DFT results

r2SCAN+U+rVV10 shifted to the HSE06 gap predicts that CsNaVCl6 (C2) has a long-wavelength index of refraction of 1.75, an electronic dielectric constant of 3.05, a refractive index at a wavelength of 589 nm of 1.83, an optical anisotropy Δn in the long-wavelength limit of 0.034, a refractive-index anisotropy at 589 nm of 0.060 and a direct absorption onset at α = 1 μm⁻¹ of 2.58 eV. In experiments on NaCl (Fm-3m), the refractive index is 1.5443 (visible light) and the electronic permittivity is 2.25 (table mostly at 300 K). r2SCAN shifted to the HSE06 gap predicts that NaCl has a long-wavelength index of refraction of 1.58, an electronic dielectric constant of 2.51, a refractive index at a wavelength of 589 nm of 1.60, an Abbe coefficient of 49, a direct absorption onset at α = 1 μm⁻¹ of 6.56 eV and a calculated absorption onset energy minus bandgap of 0.01 eV. r2SCAN+rVV10 shifted to the HSE06 gap predicts that ZnRbSbCl6 (No. 149) has a long-wavelength index of refraction of 1.87, an electronic dielectric constant of 3.50, a refractive index at a wavelength of 589 nm of 1.94, an optical anisotropy Δn in the long-wavelength limit of 0.049, a refractive-index anisotropy at 589 nm of 0.055 and an Abbe coefficient of 18. r2SCAN shifted to the HSE06 gap gives BaGe2O5 (No. 64) a long-wavelength index of refraction of 1.89, an electronic dielectric constant of 3.58, a refractive index at a wavelength of 589 nm of 1.92, an optical anisotropy Δn in the long-wavelength limit of 0.028, a refractive-index anisotropy at 589 nm of 0.030 and an Abbe coefficient of 46. r2SCAN+rVV10 shifted to the HSE06 gap gives KInAs (C2/m) a long-wavelength index of refraction of 2.98, an electronic dielectric constant of 8.88, a refractive index at a wavelength of 589 nm of 3.52, an optical anisotropy Δn in the long-wavelength limit of 0.399, a refractive-index anisotropy at 589 nm of 0.574 and a direct absorption onset at α = 1 μm⁻¹ of 1.23 eV. r2SCAN+U shifted to the HSE06 gap predicts that VBa2O4 (No. 14) has a long-wavelength index of refraction of 1.92, an electronic dielectric constant of 3.69, a refractive index at a wavelength of 589 nm of 1.97, an optical anisotropy Δn in the long-wavelength limit of 0.043, a refractive-index anisotropy at 589 nm of 0.044 and a direct absorption onset at α = 1 μm⁻¹ of 2.74 eV. r2SCAN+rVV10 shifted to the HSE06 gap predicts that SnPuRbI6 (No. 149) has a long-wavelength index of refraction of 2.00, an electronic dielectric constant of 4.00, a refractive index at a wavelength of 589 nm of 2.09, an optical anisotropy Δn in the long-wavelength limit of 0.046, a refractive-index anisotropy at 589 nm of 0.071 and a direct absorption onset at α = 1 μm⁻¹ of 2.53 eV. r2SCAN+rVV10 shifted to the HSE06 gap gives C9H10ClNO (No. 2) a long-wavelength index of refraction of 1.84, an electronic dielectric constant of 3.38, a refractive index at a wavelength of 589 nm of 1.94, an optical anisotropy Δn in the long-wavelength limit of 0.529, a refractive-index anisotropy at 589 nm of 0.662 and an Abbe coefficient of 6.8. r2SCAN+rVV10 shifted to the HSE06 gap predicts that Al2HgCaBr8 (No. 148) has a long-wavelength index of refraction of 1.86, an electronic dielectric constant of 3.46, a refractive index at a wavelength of 589 nm of 1.90, an optical anisotropy Δn in the long-wavelength limit of 0.016, a refractive-index anisotropy at 589 nm of 0.020 and an Abbe coefficient of 27. r2SCAN+rVV10 shifted to the HSE06 gap gives NbRb2OCl5 (No. 107) a long-wavelength index of refraction of 1.82, an electronic dielectric constant of 3.30, a refractive index at a wavelength of 589 nm of 1.87, an optical anisotropy Δn in the long-wavelength limit of 0.037, a refractive-index anisotropy at 589 nm of 0.061 and an Abbe coefficient of 21. r2SCAN shifted to the HSE06 gap predicts that Pu3CsF9 (No. 38) has a long-wavelength index of refraction of 1.74, an electronic dielectric constant of 3.03, an optical anisotropy Δn in the long-wavelength limit of 0.203, a refractive-index anisotropy at 589 nm of 1.182, a direct absorption onset at α = 1 μm⁻¹ of 1.70 eV and a calculated absorption onset energy minus bandgap of 0.54 eV. r2SCAN shifted to the HSE06 gap gives TlCr(SeO4)2 (P-3) a long-wavelength index of refraction of 1.82, an electronic dielectric constant of 3.32, a refractive index at a wavelength of 589 nm of 1.85, an optical anisotropy Δn in the long-wavelength limit of 0.006, a refractive-index anisotropy at 589 nm of 0.008 and an Abbe coefficient of 40. r2SCAN shifted to the HSE06 gap predicts that NiCe2BaS5 (No. 140) has a long-wavelength index of refraction of 2.64, an electronic dielectric constant of 6.96, a refractive index at a wavelength of 589 nm of 3.36, an optical anisotropy Δn in the long-wavelength limit of 0.242, a refractive-index anisotropy at 589 nm of 1.033 and a direct absorption onset at α = 1 μm⁻¹ of 2.24 eV. r2SCAN+rVV10 shifted to the HSE06 gap predicts that Dy2NdRb3S6 (No. 12) has a long-wavelength index of refraction of 2.15, an electronic dielectric constant of 4.64, a refractive index at a wavelength of 589 nm of 2.26, an optical anisotropy Δn in the long-wavelength limit of 0.094, a refractive-index anisotropy at 589 nm of 0.119 and an Abbe coefficient of 15. r2SCAN shifted to the HSE06 gap + SOC gives BiSr4AsO (No. 107) a long-wavelength index of refraction of 2.73, an electronic dielectric constant of 7.47, a refractive index at a wavelength of 589 nm of 3.20, an optical anisotropy Δn in the long-wavelength limit of 0.076, a refractive-index anisotropy at 589 nm of 0.016 and a direct absorption onset at α = 1 μm⁻¹ of 1.38 eV. r2SCAN+rVV10 shifted to the HSE06 gap predicts that C14H20CaO2 (Fdd2) has a long-wavelength index of refraction of 1.69, an electronic dielectric constant of 2.85, a refractive index at a wavelength of 589 nm of 1.72, an optical anisotropy Δn in the long-wavelength limit of 0.072, a refractive-index anisotropy at 589 nm of 0.080 and an Abbe coefficient of 34. r2SCAN+rVV10 shifted to the HSE06 gap predicts that BrF3 (No. 36) has a long-wavelength index of refraction of 1.75, an electronic dielectric constant of 3.07, a refractive index at a wavelength of 589 nm of 1.79, an optical anisotropy Δn in the long-wavelength limit of 0.508, a refractive-index anisotropy at 589 nm of 0.547 and an Abbe coefficient of 31. r2SCAN shifted to the HSE06 gap gives TiCr2In2S6 (No. 12) a long-wavelength index of refraction of 3.47, an electronic dielectric constant of 12.0, a refractive index at a wavelength of 589 nm of 4.27, an optical anisotropy Δn in the long-wavelength limit of 0.184, a refractive-index anisotropy at 589 nm of 0.577 and a direct absorption onset at α = 1 μm⁻¹ of 1.08 eV. r2SCAN+rVV10 shifted to the HSE06 gap predicts that MgS2O6F2 (No. 147) has a long-wavelength index of refraction of 1.50, an electronic dielectric constant of 2.25, a refractive index at a wavelength of 589 nm of 1.51, an optical anisotropy Δn in the long-wavelength limit of 0.058, a refractive-index anisotropy at 589 nm of 0.060 and an Abbe coefficient of 93. r2SCAN+rVV10 shifted to the HSE06 gap predicts that CeNaSe2 (No. 166) has a long-wavelength index of refraction of 2.16, an electronic dielectric constant of 4.67, a refractive index at a wavelength of 589 nm of 2.24, an optical anisotropy Δn in the long-wavelength limit of 0.114, a refractive-index anisotropy at 589 nm of 0.135 and an Abbe coefficient of 19. r2SCAN+rVV10 shifted to the HSE06 gap predicts that In2SbP (No. 122) has a long-wavelength index of refraction of 3.41, an electronic dielectric constant of 11.6, a refractive index at a wavelength of 589 nm of 4.18, an optical anisotropy Δn in the long-wavelength limit of 0.010, a refractive-index anisotropy at 589 nm of 0.075 and a direct absorption onset at α = 1 μm⁻¹ of 0.89 eV. r2SCAN+U shifted to the HSE06 gap gives BaV3O8 (P-1) a long-wavelength index of refraction of 2.15, an electronic dielectric constant of 4.60, a refractive index at a wavelength of 589 nm of 2.23, an optical anisotropy Δn in the long-wavelength limit of 0.101, a refractive-index anisotropy at 589 nm of 0.117 and an Abbe coefficient of 17. r2SCAN+U shifted to the HSE06 gap gives NiK2F5 (No. 123) a long-wavelength index of refraction of 1.49, an electronic dielectric constant of 2.22, a refractive index at a wavelength of 589 nm of 1.51, an optical anisotropy Δn in the long-wavelength limit of 0.067, a refractive-index anisotropy at 589 nm of 0.075 and an Abbe coefficient of 33. r2SCAN shifted to the HSE06 gap gives AlSrIO6 (No. 163) a long-wavelength index of refraction of 1.75, an electronic dielectric constant of 3.08, a refractive index at a wavelength of 589 nm of 1.78, an optical anisotropy Δn in the long-wavelength limit of 0.035, a refractive-index anisotropy at 589 nm of 0.039 and an Abbe coefficient of 49. r2SCAN+rVV10 shifted to the HSE06 gap gives C5H5BF3NO (P-1) a long-wavelength index of refraction of 1.72, an electronic dielectric constant of 2.97, a refractive index at a wavelength of 589 nm of 1.80, an optical anisotropy Δn in the long-wavelength limit of 0.578, a refractive-index anisotropy at 589 nm of 0.728 and a direct absorption onset at α = 1 μm⁻¹ of 3.84 eV. r2SCAN+U+rVV10 shifted to the HSE06 gap predicts that MnSrRb2Br6 (No. 225) has a long-wavelength index of refraction of 1.74, an electronic dielectric constant of 3.04, a refractive index at a wavelength of 589 nm of 1.78, an Abbe coefficient of 32, a direct absorption onset at α = 1 μm⁻¹ of 5.07 eV and a calculated absorption onset energy minus bandgap of 0.15 eV. r2SCAN shifted to the HSE06 gap gives RbCoZrS3 (P21/m) a long-wavelength index of refraction of 2.69, an electronic dielectric constant of 7.24, a refractive index at a wavelength of 589 nm of 2.84, an optical anisotropy Δn in the long-wavelength limit of 0.718, a refractive-index anisotropy at 589 nm of 0.665 and a direct absorption onset at α = 1 μm⁻¹ of 1.17 eV. r2SCAN shifted to the HSE06 gap predicts that AlBiO4 (No. 65) has a long-wavelength index of refraction of 2.21, an electronic dielectric constant of 4.88, a refractive index at a wavelength of 589 nm of 2.43, an optical anisotropy Δn in the long-wavelength limit of 0.295, a refractive-index anisotropy at 589 nm of 0.411 and a direct absorption onset at α = 1 μm⁻¹ of 2.18 eV. Experimentally, WMgO4 (P2/c) has a refractive index of 2.167 (at 1064 nm, greatest principal value, prisms). r2SCAN shifted to the HSE06 gap gives WMgO4 (No. 60) a long-wavelength index of refraction of 2.11, an electronic dielectric constant of 4.45, a refractive index at a wavelength of 589 nm of 2.17, an optical anisotropy Δn in the long-wavelength limit of 0.152, a refractive-index anisotropy at 589 nm of 0.165 and an Abbe coefficient of 26. r2SCAN+rVV10 shifted to the HSE06 gap predicts that MgPbCs2Br6 (No. 225) has a long-wavelength index of refraction of 1.91, an electronic dielectric constant of 3.64, a refractive index at a wavelength of 589 nm of 1.97, an Abbe coefficient of 20, a direct absorption onset at α = 1 μm⁻¹ of 4.22 eV and a calculated absorption onset energy minus bandgap of 0.39 eV. When Y2Si2O7 (phase not stated) is measured, the refractive index is 1.731 (at 589 nm, least principal value). r2SCAN shifted to the HSE06 gap predicts that Y2Si2O7 (P21/m) has a long-wavelength index of refraction of 1.71, an electronic dielectric constant of 2.94, a refractive index at a wavelength of 589 nm of 1.73, an optical anisotropy Δn in the long-wavelength limit of 0.017, a refractive-index anisotropy at 589 nm of 0.018 and an Abbe coefficient of 61. r2SCAN+rVV10 shifted to the HSE06 gap gives BiMgBaH (No. 156) a long-wavelength index of refraction of 2.96, an electronic dielectric constant of 8.78, a refractive index at a wavelength of 589 nm of 3.63, an optical anisotropy Δn in the long-wavelength limit of 0.221, a refractive-index anisotropy at 589 nm of 0.451 and a direct absorption onset at α = 1 μm⁻¹ of 2.28 eV.